DFT results

cubic ordered Mg0.75Zn0.25S in Pm-3m, cubic, -2.25% equibiaxial strain in (001)
functional: RPBE
remark: without LO-TO splitting
top zone-centre optical mode: 329 1/cm

orthorhombic ordered Sn0.25Ge0.25Si0.5O2 in Immm, orthorhombic
functional: rigid-ion Morse (force field)
remark: without LO-TO splitting
top zone-centre optical mode: 1022 1/cm

TaNbW2Se8 in Cmmm
functional: PET-OMAD-S (machine-learned potential)
remark: without LO-TO splitting
top zone-centre optical mode: 315 1/cm

tetragonal perovskite BaTiO3, sheared by +5.4% between the [110] and [001] axes
functional: DFT (PBEsol)
remark: without LO-TO splitting
top zone-centre optical mode: 555 1/cm
lab value: unstrained BaTiO3 (P4mm): highest zone-centre phonon 515 cm⁻¹ (single crystal, Raman)

cubic Ga4N3P in P-43m, cubic, fixed Al4N3P cell
functional: DFT (r2SCAN)
remark: without LO-TO splitting
top zone-centre optical mode: 613 1/cm

GeBi4Te7 in P-3m1, at 4 GPa
functional: GFN1-xTB (tight binding)
remark: without LO-TO splitting
top zone-centre optical mode: 203 1/cm

Zn2SSe in P3m1
functional: DFT (PBEsol)
remark: without LO-TO splitting
top zone-centre optical mode: 301 1/cm

wurtzite InN, -1% equibiaxial strain in (11-20)
functional: GFN1-xTB (tight binding)
remark: without LO-TO splitting
top zone-centre optical mode: 437 1/cm
lab value: InN (F-43m): highest zone-centre phonon 457 cm⁻¹ (film, Raman scattering)

tetragonal InBP2 in P-4m2, tetragonal, +2% equibiaxial strain in (001)
functional: SevenNet-0 (machine-learned potential)
remark: without LO-TO splitting
top zone-centre optical mode: 593 1/cm

Li2TiMoO6 in R3
functional: CHGNet 0.3.0 (machine-learned potential)
remark: without LO-TO splitting
top zone-centre optical mode: 715 1/cm

TaHf3Si3Ge in Pm
functional: PET-MAD-S 1.6 (machine-learned potential)
remark: without LO-TO splitting
top zone-centre optical mode: 434 1/cm

Al3PAs2 in I-4m2
functional: DFT-LDA
remark: without LO-TO splitting
top zone-centre optical mode: 428 1/cm

tetragonal CaF2 in P4_2/mnm, tetragonal, +1.2% equibiaxial strain in (001)
functional: DFT (PBE)
remark: without LO-TO splitting
top zone-centre optical mode: 402 1/cm
lab value: unstrained CaF2 (fluorite, Fm-3m): highest zone-centre phonon 323 cm⁻¹ (single crystal, 300 K, Raman spectroscopy)

monoclinic TaSbV2O10 in Pm, monoclinic
functional: CHGNet 0.3.0 (machine-learned potential)
remark: without LO-TO splitting
top zone-centre optical mode: 851 1/cm

rhombohedral Bi2Te3 in R-3m, rhombohedral, +2.4% equibiaxial strain in (0001), other strain components zero
functional: GFN1-xTB (tight binding)
remark: without LO-TO splitting
top zone-centre optical mode: 168 1/cm
lab value: unstrained Bi2Te3 (rhombohedral, R-3m): highest zone-centre phonon 133 cm⁻¹ (300 K, Raman)

tetragonal K2TaSbO6 in P4/mmm, tetragonal
functional: MACE-MPA-0 (machine-learned potential)
remark: without LO-TO splitting
top zone-centre optical mode: 771 1/cm